Measurements on BiFeO3 (R3c) at ambient pressure find a volume of 12.36 Å³/atom (296 K, diffraction). We ran DFT-PBEsol on bismuth ferrite (BiFeO3) (space group R3m) (at p = 4 GPa) and found that its V/N is 11.2 Å^3/atom.